DFT results

[hybrid DFT (HSE06)] tetragonal Au4Ag2ZnCd (space group I4/mmm), +3% axial strain in the [110] direction (remark: without LO-TO splitting): highest phonon wavenumber at q = 0 (without LO–TO splitting) = 152 cm⁻¹
[rVV10] monoclinic SnGe3O4 (space group Pm) (remark: without LO-TO splitting): highest phonon wavenumber at q = 0 (without LO–TO splitting) = 616 cm⁻¹
[PET-MAD-S 1.6 (machine-learned potential)] MgTiO3 (space group C2/m) (remark: without LO-TO splitting): highest phonon wavenumber at q = 0 (without LO–TO splitting) = 834 cm⁻¹; vs observed: MgTiO3 (R-3): highest zone-centre phonon 714 cm⁻¹ (powder, 293 K, Raman spectroscopy)
[MACE-MPA-0 (machine-learned potential)] orthorhombic Ba4BiAsO8 (space group Cmmm), +1.5% [100] uniaxial strain, lateral dimensions fixed (remark: without LO-TO splitting): highest phonon wavenumber at q = 0 (without LO–TO splitting) = 585 cm⁻¹
[DFT (PBEsol)] monoclinic IrIn2 (space group C2/m), +4.5% (001) biaxial strain, out-of-plane dimension fixed (remark: without LO-TO splitting): highest phonon wavenumber at q = 0 (without LO–TO splitting) = 151 cm⁻¹
[SevenNet-l3i5 (machine-learned potential)] tetragonal NbPdGa (space group I4mm) (remark: without LO-TO splitting): highest phonon wavenumber at q = 0 (without LO–TO splitting) = 236 cm⁻¹
[N12] tetragonal Mg2SeTe (space group P4/mmm) (remark: without LO-TO splitting): highest phonon wavenumber at q = 0 (without LO–TO splitting) = 249 cm⁻¹
[PET-OMat-S (machine-learned potential)] orthorhombic La2Ru2Zn (space group Immm) (remark: without LO-TO splitting): highest phonon wavenumber at q = 0 (without LO–TO splitting) = 202 cm⁻¹
[PET-OMat-S (machine-learned potential)] monoclinic CdGeAsSb (space group Cc), under biaxial strain of +2% in the (100) plane (remark: without LO-TO splitting): highest phonon wavenumber at q = 0 (without LO–TO splitting) = 223 cm⁻¹
[hybrid DFT (HSE06)] tetragonal Li4OBr2 (space group I4/mmm), +2.25% axial strain in the [110] direction (remark: without LO-TO splitting): highest phonon wavenumber at q = 0 (without LO–TO splitting) = 543 cm⁻¹
[hybrid DFT (HSE06)] hexagonal scandium nitride (ScN) (space group P-6m2) (remark: without LO-TO splitting): highest phonon wavenumber at q = 0 (without LO–TO splitting) = 337 cm⁻¹; vs observed: ScN (Fm-3m): highest zone-centre phonon 340.7 cm⁻¹ (film, spectroscopic ellipsometry)
[DFT (PBEsol)] rhombohedral LuAgSSe (space group R-3m) (remark: without LO-TO splitting): highest phonon wavenumber at q = 0 (without LO–TO splitting) = 294 cm⁻¹
[DFT (PBEsol)] cubic LaCd2 (space group Fd-3m) (remark: without LO-TO splitting): highest phonon wavenumber at q = 0 (without LO–TO splitting) = 168 cm⁻¹
[MACE-MPA-0 (machine-learned potential)] monoclinic aluminum phosphate (AlPO4) (space group P2_1) (remark: without LO-TO splitting): highest phonon wavenumber at q = 0 (without LO–TO splitting) = 1226 cm⁻¹
[PBEsol+D3(BJ)] MgAlGaSnAs4 (space group I-4) (remark: without LO-TO splitting): highest phonon wavenumber at q = 0 (without LO–TO splitting) = 346 cm⁻¹
[HSE12s] monoclinic Cs2RbTlF4 (space group P2/m) (remark: without LO-TO splitting): highest phonon wavenumber at q = 0 (without LO–TO splitting) = 232 cm⁻¹
[rVV10] orthorhombic GeNb3C3Sn (space group Pmm2), under biaxial strain of +0.5% in the (001) plane (remark: without LO-TO splitting): highest phonon wavenumber at q = 0 (without LO–TO splitting) = 623 cm⁻¹
[DFT (r2SCAN)] Ga2Te3 (space group P21/m) (remark: without LO-TO splitting): highest phonon wavenumber at q = 0 (without LO–TO splitting) = 248 cm⁻¹
[DFT (PBEsol)] tetragonal Hg2PbGeP4 (space group I-4) (remark: without LO-TO splitting): highest phonon wavenumber at q = 0 (without LO–TO splitting) = 345 cm⁻¹
[hybrid DFT (HSE06)] tetragonal silver gallium telluride (AgGaTe2) (space group I-42d), +3% (110) biaxial strain, out-of-plane dimension fixed (remark: without LO-TO splitting): highest phonon wavenumber at q = 0 (without LO–TO splitting) = 191 cm⁻¹
[DFT (r2SCAN)] tetragonal cadmium cyanamide (CdCN2) (space group I-42d) (remark: without LO-TO splitting): highest phonon wavenumber at q = 0 (without LO–TO splitting) = 2076 cm⁻¹
[DFT (PBEsol)] cubic ScAgCuIn (space group F-43m) (remark: without LO-TO splitting): highest phonon wavenumber at q = 0 (without LO–TO splitting) = 215 cm⁻¹
[PET-OMat-S (machine-learned potential)] monoclinic Nb2VCN2 (space group Cm) (remark: without LO-TO splitting): highest phonon wavenumber at q = 0 (without LO–TO splitting) = 651 cm⁻¹
[DFT (PBEsol)] CoNi2Zn3 (space group P4/mmm) (remark: without LO-TO splitting): highest phonon wavenumber at q = 0 (without LO–TO splitting) = 264 cm⁻¹
[PET-OMat-S (machine-learned potential)] NiCu2Sn4 (space group C2/m), +2% uniaxial strain along [001], other dimensions held (remark: without LO-TO splitting): highest phonon wavenumber at q = 0 (without LO–TO splitting) = 207 cm⁻¹
[DFT (PBEsol)] VNiSi (space group P63/mmc) (remark: without LO-TO splitting): highest phonon wavenumber at q = 0 (without LO–TO splitting) = 410 cm⁻¹
[DFT (r2SCAN)] Ba2MgSe2Cl2 (space group I4/mmm), on the lattice of Ba2MgS2Cl2 (remark: without LO-TO splitting): highest phonon wavenumber at q = 0 (without LO–TO splitting) = 389 cm⁻¹
[DFT (PBEsol)] orthorhombic Ag2CdTiSe2Te2 (space group Fmm2) (remark: without LO-TO splitting): highest phonon wavenumber at q = 0 (without LO–TO splitting) = 317 cm⁻¹
[GAM] monoclinic Na2SiN2 (space group C2/m) (remark: without LO-TO splitting): highest phonon wavenumber at q = 0 (without LO–TO splitting) = 1246 cm⁻¹
[AM05] NiAs-type magnesium telluride (remark: without LO-TO splitting): highest phonon wavenumber at q = 0 (without LO–TO splitting) = 304 cm⁻¹
[DFT (PBEsol)] Ru2Ge3 (space group P-4c2), at 3 GPa (remark: without LO-TO splitting): highest phonon wavenumber at q = 0 (without LO–TO splitting) = 342 cm⁻¹
[GFN1-xTB (tight binding)] InN (space group F-43m), -4.5% biaxial strain in the (110) plane, other dimensions held (remark: without LO-TO splitting): highest phonon wavenumber at q = 0 (without LO–TO splitting) = 472 cm⁻¹; vs observed: InN (F-43m): highest zone-centre phonon 457 cm⁻¹ (film, Raman scattering)